According to rev-vdW-DF2, BrCl$_3$Hf (Pmn2$_1$) has a theoretical band gap of 4.36 eV.

At the DFT (LDA) level, O$_2$Si (P2$_1$/c) ((001)-plane biaxial strain: -0.8%) shows a theoretical smallest direct gap of 5.536 eV. In the lab, unstrained O2Si (P42/mnm) shows an optical gap of 8.75 eV (single crystal, 290 K, optical absorption threshold).

According to SevenNet-0 (machine-learned potential), La4In2O (I4/mmm) has an elastic constant C44 of 3.31 GPa, a Poisson's ratio (Hill average) of 0.406, a longitudinal speed of sound in a polycrystal of 3.261 km/s, a transverse speed of sound in a polycrystal of 1.296 km/s and an elastic Debye temperature of 140.1 K.

According to DFT-PBEsol, Ca$_3$Pd$_2$ (Immm) (lattice parameters set to Ca$_3$Ag$_2$ values) has a density of states within about 0.2 eV of the Fermi level of 0.543 states/eV per atom, a Drude plasma energy (mean over directions) of 3.821 eV and a resistivity times mean free path, ρλ (mean over directions) of 18.81 10⁻¹⁶ Ω m².

At the DFT-r2SCAN level, CHfMoN (Pmn2$_1$) shows a volume of 11.5 Å³ per atom.

According to DFT-PBEsol, AuClRb$_2$ (Cmcm) has a volume of 35.4 Å³ per atom.

According to DFT (LDA), C$_2$TaZr (Pmmn) has a theoretical band gap of 0.00 eV.

According to HISS, CScTeY (P$\bar{6}$m2) has a bulk modulus of 104 GPa.